DFT results

Calculations on hexagonal Mn4ZnGaN2 [P-6m2, no. 187] with r2SCAN yield a calculated band gap of 0.00 eV. With optB88-vdW, we obtain for monoclinic C4H9PO4S [Pc, no. 7] a hole mass (harmonic mean over directions) of 1.918 m_e. With r2SCAN, we obtain for monoclinic ScZrCoSi2 [C2/m, no. 12] an energy of formation of -0.88 eV per atom. Measurements on Fe2AlB2 (Cmmm) find a saturation moment per atom of 0.5 μB (orthorhombic AlFe2B2 type, powder, SQUID magnetometry). Calculations on orthorhombic Fe2AlB2 [Cmmm, no. 65] with PBEsol yield a net moment of 0.47 μB per atom. With PBEsol+U+SOC, we obtain for antiperovskite Sc3PbB a calculated band gap of 0.00 eV. With r2SCAN, we obtain for monoclinic AgCu2In5 [Cm, no. 8] a volume of 20.6 Å³ per atom. Calculations on a 2D slab of InGaSSe (in-plane ε_xx = ε_yy = -0.75%) with PET-OMAD-S (machine-learned potential) yield an energy relative to the unstrained cell of 0.699 meV/atom and a mean in-plane stress, positive in tension of -0.307 N/m. Calculations on hexagonal Au2Sn3 [P63/mmc, no. 194] with r2SCAN yield a calculated band gap of 0.00 eV. With r²SCAN+D3(BJ), we obtain for orthorhombic C8H6Br2N2 [Pca21, no. 29] an energy of formation of -0.09 eV per atom. With r2SCAN, we obtain for tetragonal indium bismuthide [P4/nmm, no. 129] (biaxially strained by -3.6% in the (100) plane, cell otherwise fixed) a mean in-plane stress, positive in tension of -3.027 GPa. Calculations on rhombohedral MnAl2TiO6 [R3, no. 146] (biaxially strained by +1% in the (0001) plane, cell otherwise fixed) with HSE06 (remark: not the ground state) yield a largest spin moment on one atom of 4.333 μB, an energy relative to the unstrained cell of 3.390 meV/atom and a mean in-plane stress, positive in tension of 5.607 GPa. With M06-2X, we obtain for YP5 [P21/m] (+2% uniaxial strain along [100]) a calculated smallest direct gap of 3.450 eV. Calculations on rhombohedral Bi3SbSeTe5 [R3m, no. 160] ((0001) biaxial strain, ε = +3%) with PET-OMat-S+D3(BJ) (machine-learned potential) yield a volume of 33.0 Å³ per atom. Calculations on ε-NbN [P63/mmc] with PBEsol+SOC yield a density of states within about 0.2 eV of the Fermi level of 0.579 states/eV per atom. With WC, we obtain for Cs2CoSeSF [Cm] (remark: doubtful: it includes the strain energy of another functional's geometry) an energy of formation of -1.24 eV per atom. Calculations on orthorhombic Hg5ZnSe5Te [Pmm2, no. 25] with Stillinger-Weber (force field) yield a bulk modulus of 52 GPa. In experiments on unstrained LuTaO4 (P2/c), the volume is 11.92 Å³/atom (diffraction). With HSE06, we obtain for M-type lutetium tantalate ((100) biaxial strain, ε = -1%) a volume of 11.8 Å³ per atom. In experiments on Ag3PO4 (cubic, P-43n), the density is 6.37 g/cm³ (298 K). With r2SCAN, we obtain for cubic silver phosphate [P-43m, no. 215] a density of 6.091 g/cm³, a mean distance to the nearest neighbour of 1.844 Å, a lattice constant a of 4.850 Å and a mean distance from the O site to its first shell of neighbours of 1.543 Å. With HSE06, we obtain for monoclinic Mg2MnCdSeTe3 [Pm, no. 6] (cell parameters taken from Mg2CdHgSeTe3) a mean electron mass of 0.17 electron masses. Calculations on Cr2Ga2Se5 [P-3m1] with rVV10 (remark: doubtful) yield a spin polarisation near the Fermi level of 64.57 %. Measurements on C2N2Se3 (Pnma) at ambient pressure find a volume of 21.99 Å³/atom (diffraction). Calculations on orthorhombic C2N2Se3 [Pnma, no. 62] (1 GPa) with r²SCAN+D3(BJ) yield a volume of 19.8 Å³ per atom. Calculations on tetragonal Rb2GeBr2I2 [I4/mmm, no. 139] with HSE06 yield an energy of formation of -1.28 eV per atom. With r2SCAN, we obtain for monoclinic InAl2Ga2N3As2 [Cm, no. 8] a volume of 15.9 Å³ per atom. Calculations on monoclinic La4CoAg2 [C2/m, no. 12] (4 GPa) with PBEsol yield a volume of 23.8 Å³ per atom. Calculations on tetragonal Zr2Ge [P4/nmm, no. 129] with PBEsol yield an elastic constant C33 of 280.9 GPa, an elastic constant C44 of 70.93 GPa, a Poisson's ratio (Hill average) of 0.287, a longitudinal speed of sound in a polycrystal of 5.367 km/s, a transverse speed of sound in a polycrystal of 2.931 km/s and an elastic Debye temperature of 361.7 K. Calculations on PbSi5Ge6 [C222] with SCAN yield a calculated smallest direct gap of 0.412 eV. With r²SCAN+D3(BJ), we obtain for hexagonal W3VSe8 [P-6m2, no. 187] ((10-10) biaxial strain, ε = -0.8%) a largest spin moment on one atom of 1.063 μB. With B3LYP, we obtain for orthorhombic carbon diselenide [Pnma, no. 62] a calculated smallest direct gap of 3.747 eV. Calculations on Ba2Au5BiSb2 [P-4m2] with HSE06 yield a density of states within about 0.2 eV of the Fermi level of 0.259 states/eV per atom. Calculations on rhombohedral Ag6Pd [R-3, no. 148] with HSE06 yield an elastic constant C33 of 160.1 GPa, an elastic constant C44 of 29.35 GPa, a Poisson's ratio (Hill average) of 0.344, a longitudinal speed of sound in a polycrystal of 3.703 km/s, a transverse speed of sound in a polycrystal of 1.807 km/s and an elastic Debye temperature of 233.9 K. With PBEsol, we obtain for cubic NbGaF3 [Pm-3m, no. 221] an energy of formation of -1.62 eV per atom. Calculations on triclinic C10H8N2O2S [P-1, no. 2] with DD-RSH-CAM yield a calculated band gap of 4.63 eV.